At the PBEsol level, rhombohedral ScLuB2O6 in R-3, #148 shows a volume of 10.5 A^3/atom.
According to rVV10, tetragonal PdMn in P4/mmm, #123 (remark: not the ground state; doubtful: it relaxed to a cell whose proportions differ from the given one's by over 8%) has a volume of 15.4 A^3/atom. Experiment gives it a volume of 14.84 Å³/atom (diffraction).
According to PBEsol, SrTaCl7 in P21/m has a volume of 24.6 A^3/atom.
According to Buckingham (force field), titanium dioxide-II in Pbcn, #60 has a volume of 10.0 A^3/atom. As measured, TiO2 (P42/mnm) has a volume of 10.41 Å³/atom (diffraction).
At the r2SCAN level, orthorhombic HfBi2Cu2O4SeS in Cmcm, #63 shows a volume of 14.9 A^3/atom.
According to r2SCAN, monoclinic BiSbTe2Se2 in Cm, #8 (at 1.5 GPa) has a volume of 29.7 A^3/atom.
At the r²SCAN+rVV10 level, triclinic FeGe2F6 in P-1, #2 (-1% biaxial strain in the (001) plane) shows a volume of 14.7 A^3/atom.
According to PBEsol, orthorhombic ordered Ba0.5Sr0.5TiO3 in Imm2, #44 has a volume of 12.3 A^3/atom.
According to AM05, α-lithium nitride (-1% biaxial strain in the (0001) plane) has a volume of 10.8 A^3/atom. Experimentally, unstrained Li3N (P6/mmm) has a volume of 11.36 Å³/atom (diffraction).
According to PBEsol, orthorhombic Sn4Ir4MgLi in Pmm2, #25 has a volume of 18.3 A^3/atom.
At the PBEsol level, Bi2S3 in P21/m shows a volume of 28.0 A^3/atom. In experiments on Bi2S3 (Pnma), the volume is 25.35 Å³/atom (diffraction).
According to PET-OMAD-S (machine-learned potential), orthorhombic MoTi4Si3 in Cmmm, #65 (at 8 GPa) has a volume of 13.8 A^3/atom.
At the r2SCAN level, rhombohedral WMn3O6 in R-3, #148 (-1% uniaxial strain along [11-20]) (remark: not the ground state) shows a volume of 11.8 A^3/atom. Measurements on unstrained WMn3O6 (R-3) find a volume of 11.96 Å³/atom (diffraction).
According to PET-OMat-S (machine-learned potential), Nb3Ga4 in Immm has a volume of 16.8 A^3/atom.
According to HSE06, triclinic InSbS3Se in P1, #1 has a volume of 30.5 A^3/atom.
According to SevenNet-l3i5 (machine-learned potential), FePd4In5 in P4/mmm has a volume of 17.7 A^3/atom.